{"formula": "MgZnTe2", "sg": "P-4m2", "case": "+3% biaxial strain in the (001) plane", "xc": "GGA-PBEsol", "lattice constant a [Å]": 4.533, "c-axis length [Å]": 6.088, "crystallographic density D_x [g/cm³]": 4.579, "mean nearest-neighbour (NN) spacing [Å]": 2.704, "minimum first-shell coordination distance d_min of Zn [Å]": 2.676, "d_max from Zn to its first coordination shell [Å]": 2.676}
{"formula": "TiSnSr2O6", "sg": "Fm-3m, no. 225", "case": "at 15 GPa", "xc": "GLLB-SC", "calculated smallest valence-to-conduction band gap at the same k-point [eV]": 6.023}
{"formula": "GaCaLiAs2", "sg": "P3m1, no. 156", "case": "ε_biax = -1.2% in the (0001) plane", "xc": "PBE+D3", "strain-induced change in total energy [meV per atom]": 2.186, "average of the two in-plane principal stresses (tension taken as positive) [GPa]": -1.419}
{"formula": "ordered Ge0.5Si2.5N4", "sg": "R-3m, no. 166", "case": "at 3 GPa", "xc": "AM05", "remark": "doubtful", "hole conductivity effective mass (directional harmonic mean) [m₀]": 0.994}
{"formula": "Sc2GaAl2Sb5", "sg": "Imm2", "xc": "GGA-PBEsol", "E_f [eV per atom]": -0.19}
{"formula": "CsCl-type ruthenium aluminide", "xc": "GGA-PBE", "electronic DOS in a window of about ±0.2 eV centered on the Fermi energy [states/eV per atom]": 0.814, "mean Fermi speed [10⁵ m/s]": 5.448}
{"formula": "CoFe2Pd", "sg": "P3m1, no. 156", "xc": "GGA-PBEsol", "volume per atom [A^3/atom]": 12.2}
{"formula": "SnHfS2Se2", "sg": "P3m1", "case": "on the lattice of SnPtS2Se2", "xc": "HSE06@PBE", "calculated smallest valence-to-conduction band gap at the same k-point [eV]": 1.967}
{"formula": "Zn2SiO4", "sg": "I-42d", "experiment": "Zn2SiO4 (R-3): volume 12.42 Å³/atom (diffraction)", "xc": "GGA-PBE", "volume per atom [A^3/atom]": 11.8}
{"formula": "HfSe2 (hafnium diselenide)", "sg": "Fm-3m, no. 225", "xc": "SevenNet-l3i5 (machine-learned potential)", "volume per atom [A^3/atom]": 23.8}
{"formula": "Ni3CoO4", "sg": "Cmmm, no. 65", "case": "uniaxial strain ∥ [001]: +3%, transverse dimensions constant", "xc": "r2SCAN+rVV10", "net magnetic moment μ [Bohr magnetons per atom]": 1.12}
{"formula": "Ir5Ru", "sg": "C2/m, no. 12", "case": "uniaxial strain ∥ [001]: -3.6%, transverse dimensions constant", "xc": "DFT-LDA", "calculated bandgap [eV]": 0.00}
{"formula": "zincblende niobium nitride", "experiment": "NbN (Fm-3m): volume 10.47 Å³/atom (diffraction)", "xc": "PET-OMat-S (machine-learned potential)", "volume per atom [A^3/atom]": 13.7}
{"formula": "Pd2TeSeS2", "sg": "Pc", "case": "+3.6% uniaxial strain along [001], other dimensions held", "xc": "DFT-LDA", "calculated smallest valence-to-conduction band gap at the same k-point [eV]": 0.957}
{"formula": "Sn2Si3CGe4", "sg": "R3m, no. 160", "case": "at 2 GPa", "xc": "rev-vdW-DF2", "calculated bandgap [eV]": 0.00}
{"formula": "TiNb3Co8", "sg": "P-4m2", "xc": "GGA-PBE", "lattice constant a [Å]": 4.743, "c-axis length [Å]": 6.710, "crystallographic density D_x [g/cm³]": 8.780, "mean nearest-neighbour (NN) spacing [Å]": 2.497, "minimum first-shell coordination distance d_min of Ti [Å]": 2.776, "d_max from Ti to its first coordination shell [Å]": 2.891}